First-principles data

Compound	Space group	System	Method	Remark	Result	expt.
cubic TiS2	Fd-3m	-	DFT (LDA)	-	volume 17.8 Å³ per atom	TiS2 (C2/m): volume = 39.12 Å³/atom (diffraction)
Zn2InMn3O8	R-3m	-	PBE+U	-	largest spin moment on one atom 3.920 μB	-
AlB₄N₅	R3m, No. 160	biaxially strained by +1% in the (101̄0) plane	PET-MAD-S 1.6 (machine-learned potential)	-	volume 6.9 Å³ per atom	-
intermetallic NiAg₃In₈	C2, No. 5	-	PET-OMat-S (machine-learned potential)	-	volume 22.2 Å³ per atom	-
tin magnesium oxide (Sn₅MgO₆)	P4mm, No. 99	at 2 GPa	PBE+D3(BJ)	doubtful: the gap is so narrow that the bands may be inverted	mean electron mass 0.29 electron masses	-
barium aluminum tantalum oxide (Ba₂AlTaO₆)	P4/mmm, No. 123	-	DFT-PBEsol	-	volume 12.7 Å³ per atom	-
yttrium iron nickel selenide (YFeNi₄Se₈)	F4̄3m, No. 216	-	DFT-PBE	-	energy of formation -0.37 eV per atom	-
Cu₂Tl₂Cl₃Br₃	Cm, No. 8	-	PET-OMat-S (machine-learned potential)	-	lowest optical phonon at the zone centre (negative if imaginary) -64.09 cm⁻¹	-